Calculated properties

With DFT-PBEsol, we obtain for Ag₄NiPdSn₂ in Pm a volume of 17 Å³ per atom.

Calculations on tetragonal AgInS₂ with DFT (LDA) yield a volume of 23 Å³ per atom. Experimentally, AgInS2 (I-42d) has a volume of 24.16 Å³/atom (diffraction).

With DFT (r2SCAN), we obtain for Cr₇NaO₁₂ in Im-3 a magnetic moment of 0.9 μB per atom.

Calculations on HgIn in R-3m (-1.2% biaxial strain in the (0001) plane) with r²SCAN+SOC yield a calculated band gap of 0.0 eV. When unstrained HgIn (R-3m) is measured, the band gap is 0 eV (a metal, no gap).

With MS2, we obtain for BiCuOTe in P4/nmm (+1% (001) biaxial strain, out-of-plane dimension fixed) an energy relative to the unstrained cell of 1.789 meV/atom and a mean in-plane stress, positive in tension of 2.008 GPa.

Calculations on MgCuZn2 in Fm-3m with PW91 yield a density of states within about 0.2 eV of the Fermi level of 0.233 states/eV per atom and a mean Fermi velocity of 12.40 10⁵ m/s.

With MACE-MPA-0 (machine-learned potential), we obtain for Y2Sc5N7 in Immm (+3% shear strain between [010] and [001]) an energy relative to the unstrained cell of 5.203 meV/atom and a shear stress of 4.457 GPa.

With DFT-PBEsol, we obtain for CHf₄P₄ in I4/mmm a volume of 23 Å³ per atom.

Calculations on HfTi5N6 in P2/m with GFN1-xTB (tight binding) (remark: without LO-TO splitting) yield a highest zone-center phonon of 454 cm⁻¹.

With DFT-PBEsol, we obtain for MoNb in Cmmm (remark: without LO-TO splitting) a highest zone-center phonon of 253 cm⁻¹.

Calculations on CHf₂N in C2/m (uniaxially strained by -2% along [100]) with PET-OMat-S (machine-learned potential) yield a volume of 12 Å³ per atom.

With DFT-PBE, we obtain for a sheet of PbO (+2% biaxial strain in its plane) an ionization energy of 4.4 eV.

Calculations on NiPd₂PtSi₄ in Pm (uniaxially strained by +2% along [100]) with DFT-PBEsol yield a calculated band gap of 0.0 eV.

With DFT (LDA), we obtain for rutile SnO2 in P42/mnm a calculated smallest direct gap of 0.463 eV. As measured, SnO2 (P42/mnm) has a band gap of 3.6 eV (tetragonal).

With HSE06@PBE, we obtain for R-Nb2O5 in C2/m (+2% uniaxial strain along [100]) a calculated band gap of 4.0 eV. Experimentally, unstrained Nb2O5 (U3O8 type) has a band gap of 3.3 eV.

Calculations on Al₂La₃O₉Ti in P4/mmm (biaxially strained by +2% in the (001) plane) with DFT (r2SCAN) yield a magnetic moment of 0.0 μB per atom.

With RPBE, we obtain for NaCl-type SbSc (remark: without LO-TO splitting) a highest zone-center phonon of 198 cm⁻¹.

Calculations on Hf₂O₈SiSn in Cmm2 (biaxially strained by +0.75% in the (010) plane) with DFT-PBE yield a lattice constant a of 6.665 Å, a lattice constant b of 6.639 Å, a lattice constant c of 6.266 Å, a density of 7.567 g/cm³, a mean distance to the nearest neighbour of 1.936 Å and a shortest distance from O to its first shell of neighbours of 1.845 Å.

With DFT-PBE, we obtain for Hf₂Nb in P-3m1 (at 4 GPa) a change in volume of -3.150 %.

With HSE06@PBE, we obtain for AlGa₂N₄Y in Pm a calculated band gap of 2.5 eV.

Calculations on AlFe₂O₆Sb in R3 with PET-OMat-S (machine-learned potential) yield an elastic constant C44 of 73.06 GPa, a Poisson's ratio (Hill average) of 0.300, a longitudinal speed of sound in a polycrystal of 7.094 km/s, a transverse speed of sound in a polycrystal of 3.794 km/s and an elastic Debye temperature of 572.1 K.

With DFT-PBE, we obtain for GeHfSiTe₆ in P2 a formation energy of 0.0 eV per atom.

With DFT-PBEsol, we obtain for Ag₅In₃O₄ in C2/m (remark: doubtful: it includes the strain energy of another functional's geometry) a formation energy of -0.2 eV per atom.

With rev-vdW-DF2, we obtain for MoPtS₄ in P2/m (at 1 GPa) a volume of 18 Å³ per atom.

Calculations on LiNaO₄W₂ in C2/m with DFT-PBEsol (remark: doubtful) yield a density of states within about 0.2 eV of the Fermi level of 0.112 states/eV per atom.

Calculations on LuO₈ScTa₂ in C2 (biaxially strained by -3% in the (001) plane) with DFT-PBE yield a lattice constant a of 6.666 Å, a lattice constant b of 10.52 Å, a lattice constant c of 5.037 Å, a density of 8.642 g/cm³, a mean distance to the nearest neighbour of 1.959 Å and a shortest distance from O to its first shell of neighbours of 1.868 Å.

With DFT-PBEsol, we obtain for GeMgN₂ in R3m (+1.6% (0001) biaxial strain, out-of-plane dimension fixed) an energy relative to the unstrained cell of 6.269 meV/atom and a mean in-plane stress, positive in tension of 5.248 GPa.

Calculations on Mn2IrNi in C2/m with DFT-PBE yield a density of states within about 0.4 eV of the Fermi level of 1.117 states/eV per atom and a largest spin moment on one atom of 2.306 μB.

Calculations on a two-dimensional crystal of MoS₂ (under an in-plane biaxial strain of +1.2%) with DFT (r2SCAN) yield a lowest optical phonon at the zone centre (negative if imaginary) of 279.5 cm⁻¹.

Calculations on Sn2Ge3SeTe4 in Cm with MS2 (remark: doubtful: it includes the strain energy of another functional's geometry) yield a formation energy of -0.2 eV per atom.

Calculations on BaCdOSe in Cmcm with DFT-PBE yield an electron effective mass of 0.17 electron masses.

Calculations on BaNbO₃ in P6₃/mmc (in the unit cell of BaRuO₃) with DFT-PBEsol yield a mean distance to the nearest neighbour of 2.181 Å and a mean distance from the Nb site to its 6 nearest neighbours of 2.021 Å.